First-principles data

Formula & Symmetry & System & Theory & Remark & Result & experiment \\
\hline
Ta2NbW2C5 & R-3m & at 10 GPa & PBEsol & - & mean atomic volume 10 Å³/atom & - \\
Sn2ZrTiO6 & Amm2 & - & SevenNet-0 (machine-learned potential) & - & mean atomic volume 14 Å³/atom & - \\
La$_5$Ni$_3$In$_2$ & No. 199 & - & PBE & - & mean atomic volume 26 Å³/atom & - \\
Ca$_2$ZrTiO$_6$ & No. 123 & - & RPBE & - & computed minimum direct band gap 2.038 eV & - \\
Ba2LaCu2TlO7 & Pmm2 & +1% uniaxial strain along [001] & PBEsol & doubtful & D(E) averaged from about 0.4 eV below to about 0.4 eV above E$_F$ 0.159 states/eV per atom & - \\
Li$_2$ZnTiO$_4$ & No. 187 & - & PBE & - & mass density 3.675 g/cc; mean nearest-neighbour (NN) spacing 1.933 Å; a 3.445 Å; lattice constant c 8.402 Å; average Ti-site bond length (5 nearest neighbors) 1.933 Å & - \\
TiBrCl & No. 129 & - & LDA & doubtful & effective mass of electrons 0.69 m₀ & - \\
Ti4V2CN & P-3m1 & - & LDA & - & enthalpy of formation -0.7 eV per atom & - \\
δ-HAlO$_2$ & No. 31 & 10 GPa & PET-OMAD-S (machine-learned potential) & doubtful & mean atomic volume 7 Å³/atom & HAlO2 (Pmn21) at ambient pressure: volume 7.05 Å³/atom (diffraction) \\
Al & Fm-3m & - & EAM (force field) & - & Debye temperature (elastic) 451.0 K & Debye temperature 394 K (fcc, mean value) \\
LiNbSe$_3$ & No. 167 & - & vdW-DF-cx & doubtful & D(E) averaged from about 0.2 eV below to about 0.2 eV above E$_F$ 0.164 states/eV per atom & - \\
PtNi$_2$ & No. 164 & - & TPSS & - & D(E) averaged from about 0.2 eV below to about 0.2 eV above E$_F$ 1.452 states/eV per atom; average Fermi velocity 2.999 10⁵ m/s; spin polarisation in the vicinity of the Fermi level -75.04 %; max. atomic spin moment m$_s$ 0.763 Bohr magnetons & - \\
TiVO3 & R3c & - & r²SCAN & - & a 5.035 Å; lattice constant c 14.04 Å; mass density 4.745 g/cc; mean nearest-neighbour (NN) spacing 1.952 Å; shortest bond length from O to its first coordination sphere 1.930 Å; longest O–X distance (X = first-shell neighbor) 2.101 Å & - \\
W$_3$AlC$_2$ & No. 194 & - & LDA & - & D(E) averaged from about 0.4 eV below to about 0.4 eV above E$_F$ 0.652 states/eV per atom & - \\
VTaCN & No. 156 & - & PBEsol & - & mass density 10.81 g/cc; mean nearest-neighbour (NN) spacing 2.130 Å; a 2.886 Å; lattice constant c 5.489 Å; average Ta-site bond length (6 nearest neighbors) 2.210 Å & - \\
Nd$_2$AlGaO$_6$ & No. 148 & +3% biaxial strain parallel to (0001) & PBEsol & - & D(E) averaged from about 0.2 eV below to about 0.2 eV above E$_F$ 1.494 states/eV per atom; spin polarisation in the vicinity of the Fermi level 100 %; max. atomic spin moment m$_s$ 2.844 Bohr magnetons; strain energy per atom 44.70 meV/atom; average in-plane stress (tensile positive) 11.56 GPa & - \\
HfZr$_3$S$_8$ & No. 1 & - & r²SCAN & - & harmonic average of the effective mass of holes over crystal directions 0.487 m₀ & - \\
IrO$_2$ & No. 136 & - & PBEsol & without LO-TO splitting & highest Γ-point phonon frequency 750 cm-1 & highest zone-centre phonon 752 cm⁻¹ (rutile, Raman scattering) \\
In$_2$GaSbN$_4$ & No. 8 & with the lattice vectors of In$_2$GaAlN$_4$ & PBE & - & mean nearest-neighbour (NN) spacing 2.018 Å; average Sb-site bond length (4 nearest neighbors) 2.276 Å & - \\
Cd$_3$ZnSe$_4$ & No. 166 & - & r²SCAN & - & D(E) averaged from about 0.2 eV below to about 0.2 eV above E$_F$ 0.211 states/eV per atom & - \\
Cs$_2$FI & No. 166 & 1.5 GPa & PBE0@PBE & - & computed minimum direct band gap 5.424 eV & - \\
Ga$_2$TeSe & - & 2D slab, isotropic in-plane strain of +1% & PBE & doubtful & VBM depth below vacuum 5.7 eV & - \\
ZnAl2Te4 & - & sheet & MS2 & - & D(E) averaged from about 0.2 eV below to about 0.2 eV above E$_F$ 0.201 states/eV per atom & - \\
Al$_2$NP & No. 156 & +0.5% biaxial strain parallel to (0001) & LDA & - & strain energy per atom 0.484 meV/atom; average in-plane stress (tensile positive) 1.109 GPa & - \\
Li$_2$SnF$_6$ & No. 162 & uniaxially strained by +0.5% along [11$\bar{2}$0] & PBE & - & low-frequency dielectric constant 8 & - \\
Y$_2$CoAgBi$_2$ & No. 160 & +1% biaxial strain parallel to (0001) & PBEsol & doubtful: the gap is so narrow that the bands may be crossed or inverted & computed minimum direct band gap 0.141 eV & - \\
Fe$_3$Co & No. 65 & - & LDA & - & net magnetization 2.3 μB per atom & Fe3Co (phase not stated): saturation moment per atom 2.5 μB (approximate peak value of Fe-Co alloys near this composition) \\
KGe$_2$Br$_5$ & No. 140 & - & SCAN & - & harmonic average of the effective mass of holes over crystal directions 2.103 m₀ & - \\
Ti$_2$CrMoAl$_{12}$ & No. 123 & - & PBE & - & D(E) averaged from about 0.4 eV below to about 0.4 eV above E$_F$ 0.408 states/eV per atom; spin polarisation in the vicinity of the Fermi level 2.36 %; max. atomic spin moment m$_s$ 1.871 Bohr magnetons & - \\
Na$_3$Li$_2$Cl$_5$ & No. 12 & - & PBE & - & average Li-site bond length (6 nearest neighbors) 2.668 Å & - \\
GeS & No. 225 & with the lattice vectors of GeSe & HSE06 & - & computed minimum direct band gap 0.495 eV & unstrained GeS (Pnma): smallest direct gap 1.7 eV (single crystal, 20 K, photoreflectance) \\
LaTe$_3$ & No. 63 & - & LDA & - & D(E) averaged from about 0.2 eV below to about 0.2 eV above E$_F$ 0.252 states/eV per atom & - \\